| Compound | Space group | System | Functional | Remark | Result | expt. |
|---|---|---|---|---|---|---|
| N2 Se1 Zr2 | P$\bar{3}$m1, No. 164 | - | PET-OMat-S (machine-learned potential) | - | κ$_l$,avg (300 K) 13.96 W/(m K); κ$_{ph}$(300 K) perpendicular to the c axis 16.46 W/(m K); κ$_{ph}$ ∥ c at 300 K 8.962 W/(m K); directionally averaged lattice thermal conductivity at 300 K without isotope scattering 14.84 W/(m K) | - |
| ordered Mg$_{0.25}$Hg$_{0.5}$Zn$_{0.25}$Te | P3m1, No. 156 | in the CdHg$_2$ZnTe$_4$ lattice | r²SCAN+SOC | - | calculated minimum direct band gap 0.205 eV | - |
| ordered Hf$_{0.5}$Zr$_{0.5}$Ni$_2$B$_2$ | Cmmm, No. 65 | - | OFR2 | doubtful: it includes the strain energy of another functional's geometry | E$_{form}$ -0.68 eV atom⁻¹ | - |
| Au2 La1 Sb2 Sr1 | P$\bar{3}$m1, No. 164 | - | r2SCAN meta-GGA | - | V/N 27.8 Å³ per atom | - |
| B4 Fe1 W1 | Immm, No. 71 | - | r2SCAN meta-GGA | - | net magnetic moment μ 0.64 μB/atom | - |
| 4H-tin(IV) sulfide | - | under biaxial strain of +2% in the (0001) plane | PET-MAD-S 1.6+D3(BJ) (machine-learned potential) | - | κ$_l$,avg (300 K) 7.687 W/(m K); κ$_{ph}$(300 K) perpendicular to the c axis 10.67 W/(m K); κ$_{ph}$ ∥ c at 300 K 1.717 W/(m K); directionally averaged lattice thermal conductivity at 300 K without isotope scattering 7.823 W/(m K) | SnS2 (P-3m1): thermal conductivity 3.45 W/(m K) (nanostructure, 16 nm, in the basal plane, 295 K, microfabricated thermoelectric measurement platform) |
| Rh2 Ta1 | Cmcm, No. 63 | - | vdW-DF-C09 | doubtful: it includes the strain energy of another functional's geometry | E$_{form}$ -0.46 eV atom⁻¹ | - |
| Sc2CdO4 | R3m | - | HSE06 hybrid DFT | - | calculated minimum direct band gap 3.733 eV | - |